Calculated properties

Crystal; Symmetry; Method; Cell volume per atom [Å3/atom]; lab value
tungsten(IV) oxide; Fm-3m, no. 225; rMS-RPBEl; 10.0; WO2 (P21/c): volume = 11.09 Å³/atom (diffraction)
Au4Pd3; Immm, no. 71; MACE-MPA-0 (machine-learned potential); 16.9; -